Q: What does r²SCAN+rVV10 give for RbPbAsO4 (space group P21/m)?
A: The magnetic moment is 0.0 Bohr magnetons per atom.

Q: What does DFT (r2SCAN) give for Mg3Au2Zn (space group P-3m1)?
A: The E_f is -0.5 eV per atom.

Q: What does HSEsol give for Mg2CdTe3 (space group Cc)?
A: The E_f is -0.9 eV per atom.

Task: estimate the r²SCAN+rVV10 result for InSiTe3 (space group R-3).
Answer: shear elastic modulus 15 GPa and Young's modulus (Y) 39 GPa

Task: estimate the r²SCAN+rVV10 result for Pb6Se5(10-1) surface (space group C2/m).
Answer: valence band maximum below the vacuum level 3.9 eV

Task: estimate the hybrid DFT (HSE06) result for ZnSnAsP (space group I212121).
Answer: computed E_g 1.1 eV

Q: What does hybrid DFT (HSE06) give for Gd2ZnTiO6 (space group P21/c)?
A: The computed minimum direct band gap is 4.81 eV and the computed SOC-corrected band gap is 4.80 eV.
Measurements on Gd2ZnTiO6 (P21/c) find a band gap of 3.8 eV (powder, diffuse reflectance).

Q: What does DFT (r2SCAN) give for CuPt-ordered In2SbAs (space group R3m) (remark: only rough, in a semimetal)?
A: The ratio of the second-largest to the largest principal plasma energy is 1.